Calculated properties

[PET-MAD-S 1.6+D3(BJ) (machine-learned potential)] α-lead(II) oxide [P4/nmm] (remark: without LO-TO splitting): highest zone-center phonon frequency = 418 cm⁻¹
[GLLB-SC] trigonal MgCdZnO3 [P3m1], +1.5% uniaxial strain along [1-100], other dimensions held: mean electron effective mass = 0.26 electron masses
[PBE+D3(BJ)] YOI [P4/nmm]: density = 5.522 g/cm³, mean distance to the nearest neighbour = 2.612 Å, lattice constant a = 3.914 Å, lattice constant c = 9.100 Å, mean distance from the Y site to its 4 nearest neighbours = 2.242 Å [experiment: a = 3.92 Å]
[PET-MAD-S 1.6 (machine-learned potential)] CsCl-type ruthenium aluminide, +1.6% uniaxial strain along [001], other dimensions held: energy relative to the unstrained cell = 3.173 meV/atom, uniaxial stress, positive in tension = 4.683 GPa
[r²SCAN] K3Na3NiO4 [P63mc]: net magnetic moment = 0.18 μB per atom
[GGA-PBEsol] triclinic ZrSn2Si3O12 [P1]: formation energy = -2.43 eV per atom
[r²SCAN] rhombohedral RbSn2As3O12 [R-3] (remark: doubtful): hole mass (harmonic mean over directions) = 4.837 m_e
[GGA-PBEsol] tetragonal CrFeCuGa [P4mm], at 16 GPa: density of states within about 0.4 eV of the Fermi level = 0.852 states/eV per atom, largest spin moment on one atom = 2.460 μB
[DFT-LDA] hexagonal cesium nickel chloride (CsNiCl3) [P63/mmc]: largest spin moment on one atom = 1.415 μB [experiment: ordered moment 0.9 μB (for Ni, neutron diffraction)]
[MACE-MPA-0 (machine-learned potential)] cubic Li2LaCd [Fm-3m]: lowest optical phonon at the zone centre (negative if imaginary) = 70.83 cm⁻¹
[DFT-LDA] ZrTi2PdSi4 [Pmmm]: density of states within about 0.2 eV of the Fermi level = 0.628 states/eV per atom
[PBE+D3(BJ)] rhombohedral Ni2STe [R3m], -1.2% biaxial strain in the (0001) plane: density of states within about 0.2 eV of the Fermi level = 0.574 states/eV per atom, mean Fermi velocity = 5.281 10⁵ m/s, energy relative to the unstrained cell = 2.656 meV/atom, mean in-plane stress, positive in tension = -1.950 GPa
[BLYP] zinc blende tin carbide, +0.8% uniaxial strain along [110]: energy relative to the unstrained cell = 0.680 meV/atom, uniaxial stress, positive in tension = 1.523 GPa
[GGA-PBEsol] monoclinic Ge2SiN4 [Pm] (remark: doubtful): hole mass (harmonic mean over directions) = 5.491 m_e
[GGA-PBE] cubic GeSi7 [P-43m] (remark: without LO-TO splitting): highest zone-center phonon frequency = 491 cm⁻¹
[PET-MAD-S 1.6 (machine-learned potential)] orthorhombic Ta2SiGe [Pmmm]: formation energy = -0.12 eV per atom
[rigid-ion Morse (force field)] B4 magnesium oxide, +1% biaxial strain in the (10-10) plane: lowest optical phonon at the zone centre (negative if imaginary) = 152.6 cm⁻¹
[GGA-PBEsol] monoclinic W2NbSi6 [C2/m]: formation energy = -0.44 eV per atom
[GGA-PBE] trigonal Ge2Sn [P3m1], -2.25% biaxial strain in the (0001) plane, other dimensions held: density of states within about 0.4 eV of the Fermi level = 0.155 states/eV per atom, mean in-plane stress, positive in tension = -2.921 GPa
[PBE+D3(BJ)] triclinic NaH4N3C3O4 [P-1], -2% uniaxial strain along [001]: volume = 9.8 Å³ per atom [experiment: unstrained NaH4N3C3O4 (P-1): volume 9.97 Å³/atom (296 K, diffraction)]
[PBE+D3(BJ)] ZrSe2 [P42/nmc]: formation energy = -1.10 eV per atom
[DFT-LDA] molybdenum (Mo): density of states at the Fermi level = 0.609 states/eV per atom, mean Fermi velocity = 7.964 10⁵ m/s
[DFT-LDA] rhombohedral Mo3TaCo12 [R-3m]: volume = 10.9 Å³ per atom
[DFT-LDA] trigonal Mg3S2Se [P-3m1], +2% biaxial strain in the (11-20) plane: energy relative to the unstrained cell = 7.079 meV/atom, mean in-plane stress, positive in tension = 3.141 GPa